compound  symmetry  case  method  remark  result  measured
WV₃C₄  P6̄m2  on the lattice of WMo3C4  HSE12  -  density of states within about 0.2 eV of the Fermi level 0.473 states/eV per atom  -
LiScSTe  P3m1  -  DFT (PBEsol)  -  mean electron effective mass 1.20 electron masses  -
MgSnPAs  Cc  -  PET-OMat-S (machine-learned potential)  -  elastic Debye temperature 287.9 K  -
Hf3Co2Cu  P4/mmm  -  r2SCAN meta-GGA  without LO-TO splitting  highest zone-center phonon frequency 192 cm⁻¹  -
Hf₂Ti₄C₃N  C2  -  PET-OMat-S (machine-learned potential)  -  shear modulus (Hill average) 116.6 GPa; Young's modulus (Hill average) 286.8 GPa; highest zone-centre vibration of the computed cell 631.5 cm⁻¹; energy of mixing from HfTi2N2 and HfTi2C2 in the Immm structure -18.04 meV/atom; Poisson's ratio (Hill average) 0.229; longitudinal speed of sound in a polycrystal 6.615 km/s  -
LuNi₄Sn  F4̄3m  -  r2SCAN meta-GGA  -  volume 13.8 Å³ per atom  volume = 14.18 Å³/atom (diffraction)
stannite Cu₂HgSnTe₄  -  +2.25% biaxial strain in the (001) plane  DFT (PBEsol)  -  lowest optical phonon at the zone centre (negative if imaginary) 36.44 cm⁻¹  -
Ge3Si  P-4m2  +1.5% uniaxial strain along [001]  GFN1-xTB (tight binding)  -  volume 23.8 Å³ per atom  -
HfFe₂Pd₉  P3̄m1  -  DFT (PBEsol)  not the ground state  formation energy -0.33 eV per atom  -
ScIn4N5  I4/m  -  DFT (PBEsol)  -  formation energy -0.24 eV per atom  -
Ca₂MgZn₃  R3̄m  -  PET-MAD-S 1.6 (machine-learned potential)  -  shear modulus (Hill average) 25.66 GPa; Young's modulus (Hill average) 63.80 GPa; elastic constant C11 76.40 GPa; elastic constant C12 22.32 GPa; elastic constant C13 22.39 GPa; elastic constant C33 86.18 GPa  -
Ca3Al4Zn2  P-62m  on the lattice of Ca3Al4Sn2  r2SCAN+rVV10  doubtful  density of states within about 0.2 eV of the Fermi level 0.429 states/eV per atom  -
Ge₄S₂SeTe  P4mm  -  HSE06 hybrid DFT  doubtful: it includes the strain energy of another functional's geometry  formation energy -0.08 eV per atom  -
PbGe₂Te₃  Cm  -  r2SCAN meta-GGA  -  lowest optical phonon at the zone centre (negative if imaginary) 46.64 cm⁻¹  -
Cr₂NiPtN  P4/mmm  -  r2SCAN+rVV10  -  density of states within about 0.4 eV of the Fermi level 0.823 states/eV per atom; spin polarisation near the Fermi level 41.99 %; largest spin moment on one atom 2.929 μB  -
LuSb₂O₄Cl  P4/mmm  +1.6% biaxial strain in the (100) plane  MACE-MPA-0 (machine-learned potential)  -  volume 15.5 Å³ per atom  -
MgIrZn  I4mm  -  rSCAN  -  calculated band gap 0.00 eV  -
Zn₅S₂Se₃  R3̄m  -  DFT (PBEsol)  -  volume 17.3 Å³ per atom  -
MgCd2HgTe4  Pm  at 6 GPa  PBE0  -  volume 30.8 Å³ per atom  -
Ta₃Ru  Immm  -  DFT (PBEsol)  -  density of states within about 0.2 eV of the Fermi level 0.540 states/eV per atom; mean Fermi velocity 5.122 10⁵ m/s; Drude plasma energy (mean over directions) 5.442 eV; resistivity times mean free path, ρλ (mean over directions) 10.63 10⁻¹⁶ Ω m²  -
MoWAl  Cmcm  -  HSE06 hybrid DFT  -  lowest optical phonon at the zone centre (negative if imaginary) -53.34 cm⁻¹  -
CsNbO3  R3m  -  DFT-LDA  -  mean electron effective mass 1.61 electron masses  -
AlB2P3  P3m1  on the lattice of AlB2As3  DFT (PBEsol)  without LO-TO splitting  highest zone-center phonon frequency 667 cm⁻¹  -
ZnHfBi  P4/nmm  -  PET-OMat-S (machine-learned potential)  -  lowest optical phonon at the zone centre (negative if imaginary) 55.03 cm⁻¹  -